Computed values

crystal	symmetry	system	theory	V/N [A^3/atom]	measured
Zr4CuAg	P4/mmm	-	MACE-MPA-0 (machine-learned potential)	21	-
orthorhombic Ta2V3	No. 69	8 GPa	r2SCAN	15	-
trigonal MgBe5S2Te4	No. 156	-	HSE06	21	-
trigonal Sc2S	No. 164	+3.6% axial strain in the [1-100] direction	WC	20	-
tetragonal HfNi2Cu	No. 139	-	r2SCAN	13	-
cubic ordered Mg0.75Zn0.25O	No. 221	-	MACE-MPA-0 (machine-learned potential)	10	-
tetragonal Hg3Zn4Te7	No. 119	-	r2SCAN	31	-
orthorhombic ZrCoZn	No. 63	-	MACE-MPA-0 (machine-learned potential)	15	-
orthorhombic K2ZnTe2	No. 72	-	TM	34	-
orthorhombic Ca3Ag2Cu	No. 65	-	PET-MAD-S 1.6 (machine-learned potential)	24	-
cubic Mo	No. 229	+0.8% isotropic strain within the (111) plane	LDA	15	unstrained Mo (Im-3m): volume = 15.57 Å³/atom (diffraction)
cubic ordered In0.25Al0.75Sb	No. 215	-	BLYP	33	-
Cs3AuI2	I4/mmm	-	revTPSS	57	-
Ta2VC2Si	I4mm	-	HISS	13	-
rhombohedral Mg2NiAg3	No. 166	-	LDA	17	-
MgPbSn2Te4	P2/m	+4.5% biaxial strain in the (001) plane	HSE06	33	-